Calculated properties

## Ti5TaC6 [C2/m, #12]
r²SCAN results
enthalpy of formation: -1.0 eV per atom

## Ba2VO4 [P2_1/c, #14]
HSE results
theoretical band gap: 2.6 eV

## LiCdCl3 [P2_1/m, #11]
r²SCAN results
theoretical band gap: 4.5 eV

## CuMn2S4 [Fd-3m, #227]
r²SCAN results
calculated density: 4.14 g/cc
energy above the convex hull of competing phases: -42 meV per atom
cohesive energy per atom: 3.96 eV per atom
electronic DOS g(EF): 0.37 per eV per atom

## BaPd2In (001) [Pmmn, #59]
r²SCAN results
surface formation energy: 0.5 J m⁻²

## zinc perrhenate [P-3m1, #164]
rev-vdW-DF2 results
enthalpy of formation: -1.7 eV per atom

## LaNi2P2 [I4/mmm, #139]
GGA-PBEsol results
volume per atom: 15 Å³/atom
observed: volume = 15.47 Å³/atom (diffraction)

## Na8As2Se [C2/m, #12]
r2SCAN+rVV10 results
elastic shear modulus: 16 GPa
elastic modulus (E): 38 GPa